ThCr2Si2-type BaRh2As2; PBEsol; unit-cell edge length a: 4.026 Å; c lattice constant: 12.82 Å [measured: a = 4.053, c = 12.77 Å (tetragonal ThCr2Si2 type, single crystal X-ray diffraction)]
BaPtSb (P-6m2), Fe_Pt center, 1-in-8 replacement; PBE; unit-cell edge length a: 4.586 Å; c lattice constant: 4.982 Å; average distance from the dopant site to its 3 nearest neighbors: 2.577 Å; atomic volume change ΔΩ/Ω_0: 0.127 %
zinc silicon nitride (ZnSiN2) (R3m); PBEsol; unit-cell edge length a: 3.058 Å; c lattice constant: 15.49 Å
WMoSe2Te2 (P3m1), Cl substituting for Se (next to 3 Mo), 1 in 8; rev-vdW-DF2; unit-cell edge length a: 3.410 Å; c lattice constant: 13.57 Å; average distance from the dopant site to its 3 nearest neighbors: 2.523 Å; atomic volume change ΔΩ/Ω_0: -0.594 %